DFT results

PET-OMat-S (machine-learned potential) gives GaCo3Mn2 [Cmmm] a cell volume per atom of 11.6 Å³ per atom.
optPBE-vdW gives ordered Al0.75Ga0.25 [Pm-3m] a cell volume per atom of 17.2 Å³ per atom.
MS1 predicts that YKSSe [R3m] has a cell volume per atom of 27.9 Å³ per atom.
r2SCAN0 predicts that GaZn2AgTe4 [I-42m] has a cell volume per atom of 29.4 Å³ per atom.
PET-MAD-S 1.6 (machine-learned potential) gives KRbF4 [Cmmm] a cell volume per atom of 17.8 Å³ per atom.
HSE06 hybrid DFT predicts that Zn2Pd3Cd3 [Immm] has a cell volume per atom of 16.6 Å³ per atom.
r2SCAN meta-GGA gives barium zincate [Cmcm] (under biaxial strain of +2% in the (010) plane) a cell volume per atom of 15.9 Å³ per atom. In experiments on unstrained BaZnO2 (P3121), the volume is 16.84 Å³/atom (diffraction).
r2SCANh predicts that BeMgGe2P4 [I-4] (under biaxial strain of -1.2% in the (001) plane) has a cell volume per atom of 19.4 Å³ per atom.
BEEF-vdW gives Zr3Se4Te2 [P-3m1] a cell volume per atom of 29.5 Å³ per atom.
HSE06 hybrid DFT predicts that Ga2Hf6C [P4/mmm] has a cell volume per atom of 18.8 Å³ per atom.
DFT (PBEsol) gives CdO [Fm-3m] a cell volume per atom of 13.0 Å³ per atom. As measured, CdO (Fm-3m) has a volume of 12.94 Å³/atom (diffraction).
HSE06 hybrid DFT gives Sn3NiSr [I4mm] a cell volume per atom of 24.4 Å³ per atom. In experiments on it, the volume is 24.44 Å³/atom (diffraction).